Computed values

Calculations on Lu4P2O3 (space group P-6m2) with GGA-PBE yield a volume of 17 Å³/atom.

With GGA-PBE, we obtain for TiPt2NiSi4 (space group Pm) (+1% uniaxial strain along [010]) a volume of 15 Å³/atom.

Experimentally, WN (P-6m2) has a volume of 10.23 Å³/atom (diffraction). With PET-OMat-S (machine-learned potential), we obtain for WN (tungsten mononitride) (space group P63mc) a volume of 10 Å³/atom.

Calculations on NbWS4 (space group P-6m2) (-0.8% biaxial strain in the (0001) plane) with GFN1-xTB (tight binding) yield a volume of 17 Å³/atom.